MgIr2Se4 [Fd-3m] / HSE / theoretical E_g (direct) 1.91 eV
CeSF [No. 129] / r²SCAN / theoretical E_g (direct) 0.15 eV
Ba2MgSb2 [No. 62] / HSE / theoretical E_g (direct) 1.13 eV
Pr2SnO2S3 [Pnma] / HSE (remark: 4f levels left out) / theoretical E_g (direct) 2.87 eV
CsAcMo2O8 [No. 87] / HSE / theoretical E_g (direct) 5.54 eV
LiBiCr2O8 [No. 5] / HSE / theoretical E_g (direct) 3.36 eV
YBiO3 [No. 148] / HSE / theoretical E_g (direct) 4.00 eV [experimental value: YBiO3 (defective fluorite-type cubic, Fm-3m): smallest direct gap = 3.6 eV (film, spectroscopic ellipsometry and optical transmission)]
PbCd2TiO6 [R3] / HSE / theoretical E_g (direct) 2.64 eV
AlSBr [No. 24] / HSE / theoretical E_g (direct) 4.30 eV
rhombohedral BiI3 / optB86b-vdW / theoretical E_g (direct) 2.36 eV [experimental value: smallest direct gap = 1.96 eV (single crystal, spectroscopic ellipsometry)]
RbGaO [No. 119] / HSE / theoretical E_g (direct) 1.32 eV
Li2SnS3 [No. 44] / HSE / theoretical E_g (direct) 2.70 eV [experimental value: Li2SnS3 (monoclinic, C2/c): band gap = 2.38 eV]